Within HSE06@PBE, GeSi3O8 [P-4, #81] is found to have a calculated band gap of 7.2 eV.

Within r2SCAN meta-GGA, CuNiCo [Cm, #8] (-3% [010] uniaxial strain) is found to have a calculated band gap of 0.0 eV.

Within PBE+D3(BJ), AlB3N2P2 [P3m1] is found to have a calculated band gap of 0.0 eV.

GaInN2 [P3m1, #156] (-2% (0001) biaxial strain) was studied in GLLB-SC, where its calculated band gap equals 1.0 eV. In the lab, In0.5Ga0.5N (alloy, wurtzite, P63mc) shows a band gap of 1.75 eV (film, 295 K, optical absorption).

NbHfN2 [P-6m2, #187] (P = 5 GPa) was studied in DFT (PBEsol), where its calculated band gap equals 0.0 eV.

AlInSc4N6 [Cm, #8] ([100], [010] shear strain component = +3.6%) was studied in DFT (PBEsol), where its calculated band gap equals 0.9 eV.

HfCaO2F2 [R3m, #160] (-2.4% [11-20] uniaxial strain) was studied in DFT (PBE), where its calculated band gap equals 5.5 eV.

Within HSE06@PBE, ZrS2 [P21/c] is found to have a calculated band gap of 1.6 eV. Experiment gives ZrS2 (P-3m1) a band gap of 1.82 eV.

SnLiKN2 [P-4m2, #115] was studied in PBEsol+D3(BJ), where its calculated band gap equals 0.7 eV.

Within r²SCAN+SOC, Cd4Se3Te [P3m1, #156] (-1.5% [0001] uniaxial strain) is found to have a calculated band gap of 0.4 eV.

Within DFT-LDA, In3P2As [Cm] (Cm order with 39% unlike pairs) (remark: doubtful: the gap is so narrow that the bands may be crossed or inverted) is found to have a calculated band gap of 0.1 eV.

Ni4PtCoFe4 [Pm, #6] ((001) in-plane biaxial strain of +4.5%, no out-of-plane cell relaxation) was studied in DFT (PBEsol), where its calculated band gap equals 0.0 eV.

HgMgTe2 [R3m, #160] was studied in GW (G0W0@PBEsol), where its calculated band gap equals 0.8 eV.

ScInN2 [R-3m] (+1.5% uniaxial strain along [0001]) was studied in PBEsol0, where its calculated band gap equals 3.5 eV.

Si3Ge3N8 [R3] was studied in HSE06@PBE, where its calculated band gap equals 4.3 eV.

VTi2WO8 [C2/m, #12] was studied in DFT (PBE), where its calculated band gap equals 0.0 eV.